Within r2SCAN-L, CdIrZn2 (space group I-4m2) is found to have a volume of 16 Å3/atom.

Within DFT (r2SCAN), tetragonal CaNb2Pt2 (space group I4/mmm) is found to have a volume of 21 Å3/atom.

Within BEEF-vdW, orthorhombic InGa3AsBi3 (space group Amm2) is found to have a volume of 34 Å3/atom.

tetragonal SnGe2Si5 (space group P-42m) was studied in SG4, where its volume equals 22 Å3/atom.

pyrite-type SiO2 (space group Pa-3) was studied in AM05, where its volume equals 7 Å3/atom. Experimentally, SiO2 (P3121) has a volume of 12.62 Å³/atom (diffraction).

NaIn3P2S2 (space group P-4m2) was studied in DFT (PBEsol), where its volume equals 26 Å3/atom.

rhombohedral Ce2PdZnO6 (space group R-3) was studied in MACE-MPA-0+D3(BJ) (machine-learned potential), where its volume equals 13 Å3/atom.

Ba3Hf2PbO9 (space group P-3m1) was studied in hybrid DFT (HSE06), where its volume equals 15 Å3/atom.

Within vdW-DF3-opt1, orthorhombic Hf2SSeTe2 (space group Imm2) is found to have a volume of 28 Å3/atom.

Within PET-OMAD-S (machine-learned potential), orthorhombic Cd2HgTe3 (space group Imm2) is found to have a volume of 34 Å3/atom.

Within DFT (r2SCAN), monoclinic Hf4Al2Si3Ge (space group Cm) is found to have a volume of 17 Å3/atom.

Within BEEF-vdW, tetragonal SrCa3S4 (space group P4/mmm) is found to have a volume of 25 Å3/atom.